Simulation summary

## K2NiF4-type Ca2SiO4, under +1.5% shear between [001] and [100]
rigid-ion Morse (force field) results
softest optical mode frequency at q = 0 (negative if unstable): 184.6 cm⁻¹

## hexagonal Mo2P3 in P-6m2, #187, under biaxial strain of +1.5% in the (0001) plane
PBEsol results
atomic volume: 15.5 A^3/atom

## trigonal NiSe2 in P-3m1, #164, under biaxial strain of +1.2% in the (0001) plane
HSE06+D3(BJ) results
atomic volume: 16.9 A^3/atom
expt.: unstrained NiSe2 (Pa-3): volume 17.67 Å³/atom (diffraction)

## PtAu2 in P-3m1
r2SCAN+rVV10 results
atomic volume: 16.5 A^3/atom